C4H8N10O6 (P21/c): theory against experiment

Volume: calculated: r2SCAN+rVV10 9.09 Å³/atom | lab: 9.78 Å³/atom (173 K, diffraction)